Simulation summary

As measured, NbPO5 (P4/n) has a volume of 11.97 Å³/atom (298 K, diffraction). LAK gives high-temperature tetragonal NbPO₅ a volume of 12 Å³ per atom.
DFT (LDA) predicts that TiSnF₈ (space group Cmmm, no. 65) has a volume of 12 Å³ per atom.
WC gives Mg₃ZnS₄ (space group P4̄3m, no. 215) a volume of 22 Å³ per atom.
DFT (LDA) predicts that Nb2Mo2Se6TeS (space group P3m1) has a volume of 20 Å³ per atom.